First-principles data

Formula & Space group & Case & Method & Remark & Result & measured \\
\hline
hexagonal zirconium monoxide & P-62m & - & r²SCAN & - & cell parameter a 5.284 Å; cell parameter along the c axis 3.194 Å; calculated density 6.918 g/cm3; mean NN distance 2.184 Å & - \\
SeS2 & P1 & - & HSE06+D3 & - & cell parameter a 4.916 Å; unit-cell edge length b 6.380 Å; cell parameter along the c axis 6.394 Å; calculated density 2.605 g/cm3; mean NN distance 2.087 Å & - \\
TeO3 & R-3c & at 6 GPa & r²SCAN & - & cell parameter a 4.821 Å; cell parameter along the c axis 13.02 Å; calculated density 6.676 g/cm3; mean NN distance 1.903 Å; shortest O nearest-neighbour distance 1.903 Å; d_max from O to its first coordination shell 1.903 Å & TeO3 (R-3c) at ambient pressure: a = 4.9, c = 13.02 Å (powder X-ray diffraction), density 5.07 g/cm³ \\
SnAu4Y & P6/mmm & - & r²SCAN & - & cell parameter a 4.766 Å; cell parameter along the c axis 6.324 Å; calculated density 13.29 g/cm3; mean NN distance 2.888 Å & - \\
Sc2O2S (scandium oxysulfide) & P-3m1 & uniaxial strain ε = -4.5% along [0001] & r²SCAN & - & cell parameter a 3.589 Å; cell parameter along the c axis 5.986 Å; calculated density 3.829 g/cm3; mean NN distance 2.198 Å; shortest Sc nearest-neighbour distance 2.076 Å; d_max from Sc to its first coordination shell 2.131 Å & - \\
Ca4SrO5 & C2/m & - & r²SCAN & - & cell parameter a 11.43 Å; unit-cell edge length b 3.440 Å; cell parameter along the c axis 8.451 Å; calculated density 3.765 g/cm3; mean NN distance 2.378 Å; angle between the a and c axes of the conventional cell 119.5 degrees & - \\
GeSe2 (germanium diselenide) & P6_3mc & -3% (0001) biaxial strain & r²SCAN+rVV10 & - & cell parameter a 3.489 Å; cell parameter along the c axis 12.52 Å; calculated density 5.799 g/cm3; mean NN distance 2.522 Å; shortest Se nearest-neighbour distance 2.522 Å; d_max from Se to its first coordination shell 2.523 Å & unstrained GeSe2 (orthorhombic): density 4.345 g/cm³ \\
FeCeGe3 & I4mm & - & r²SCAN & - & cell parameter a 4.261 Å; cell parameter along the c axis 9.888 Å; calculated density 7.654 g/cm3; mean NN distance 2.432 Å; shortest Ge nearest-neighbour distance 2.240 Å; d_max from Ge to its first coordination shell 2.311 Å & a = 4.337 Å (BaNiSn3 type) \\
Si3C2 & Cm & +0.8% biaxial strain in the (001) plane & r²SCAN & - & cell parameter a 18.11 Å; unit-cell edge length b 2.963 Å; cell parameter along the c axis 4.642 Å; calculated density 2.988 g/cm3; mean NN distance 1.860 Å; shortest Si nearest-neighbour distance 1.843 Å & - \\
ZnMg3O4 & P-43m & at 8 gigapascals & r²SCAN & - & cell parameter a 4.475 Å; calculated density 3.748 g/cm3; mean NN distance 1.934 Å; shortest Mg nearest-neighbour distance 1.931 Å; d_max from Mg to its first coordination shell 1.931 Å; volume change -5.198 % & - \\
Al2AgNaS4 & I-4 & - & HSE & - & cell parameter a 5.950 Å; cell parameter along the c axis 9.991 Å; calculated density 2.939 g/cm3; mean NN distance 2.358 Å; shortest Na nearest-neighbour distance 2.704 Å; d_max from Na to its first coordination shell 2.704 Å & - \\
CsSnBr3 (cesium tin tribromide) & I4/mcm & - & HSE & - & cell parameter a 8.207 Å; cell parameter along the c axis 11.81 Å; calculated density 4.103 g/cm3; mean NN distance 3.118 Å & - \\
GeSn6C & P3m1 & +1.2% (0001) biaxial strain & r²SCAN & - & cell parameter a 4.331 Å; cell parameter along the c axis 14.36 Å; calculated density 5.672 g/cm3; mean NN distance 2.553 Å; shortest C nearest-neighbour distance 2.209 Å; d_max from C to its first coordination shell 2.209 Å & - \\
Al2AsP & P-4m2 & - & HSE & - & cell parameter a 3.943 Å; cell parameter along the c axis 5.578 Å; calculated density 3.060 g/cm3; mean NN distance 2.402 Å; mean Al–neighbor distance (4 nearest neighbors) 2.415 Å & - \\
AlIn5P4As2 & P3m1 & - & r²SCAN & - & cell parameter a 4.163 Å; cell parameter along the c axis 20.55 Å; calculated density 4.710 g/cm3; mean NN distance 2.526 Å & - \\
CuLaCa2 & P4mm & - & r²SCAN & - & cell parameter a 3.654 Å; cell parameter along the c axis 9.715 Å; calculated density 3.619 g/cm3; mean NN distance 3.233 Å & - \\
2H-silicon & - & - & r²SCAN & - & cell parameter a 3.830 Å; cell parameter along the c axis 6.335 Å; calculated density 2.318 g/cm3; mean NN distance 2.351 Å; shortest Si nearest-neighbour distance 2.351 Å; d_max from Si to its first coordination shell 2.369 Å & a = 3.8, c = 6.28 Å (Si(IV), hexagonal hP4, 293 K, metastable phase); Si (Fd-3m): density 2329 kg/m³ (293 K) \\
V2MgSe4 & C2/m & - & r²SCAN & doubtful: a missing or small moment may come from starting with too little spin, or none & cell parameter a 13.91 Å; unit-cell edge length b 3.468 Å; cell parameter along the c axis 6.095 Å; calculated density 5.466 g/cm3; mean NN distance 2.519 Å; angle between the a and c axes of the conventional cell 114.0 degrees & - \\
TaVB4 & Immm & - & r²SCAN & - & cell parameter a 3.043 Å; unit-cell edge length b 5.267 Å; cell parameter along the c axis 6.380 Å; calculated density 8.938 g/cm3; mean NN distance 1.955 Å & - \\
Tl2Ag2S3Se & C2 & - & r²SCAN & - & cell parameter a 13.25 Å; unit-cell edge length b 5.947 Å; cell parameter along the c axis 6.031 Å; calculated density 6.257 g/cm3; mean NN distance 2.557 Å; angle between the a and c axes of the conventional cell 116.7 degrees & - \\
CdSiN2 & I-42d & at 20 GPa & r²SCAN & - & cell parameter a 4.700 Å; cell parameter along the c axis 7.805 Å; calculated density 6.491 g/cm3; mean NN distance 1.831 Å; shortest N nearest-neighbour distance 1.705 Å; d_max from N to its first coordination shell 1.705 Å & - \\
WSnSrO6 & P312 & - & r²SCAN & - & cell parameter a 5.340 Å; cell parameter along the c axis 5.284 Å; calculated density 6.187 g/cm3; mean NN distance 2.013 Å & - \\
AgLa2Si & Fm-3m & - & r²SCAN & - & cell parameter a 7.523 Å; calculated density 6.454 g/cm3; mean NN distance 3.258 Å & - \\
GeSiCSn & Cc & - & HSE & - & cell parameter a 7.491 Å; unit-cell edge length b 7.491 Å; cell parameter along the c axis 6.155 Å; calculated density 5.419 g/cm3; mean NN distance 2.116 Å; angle between the a and c axes of the conventional cell 124.8 degrees & - \\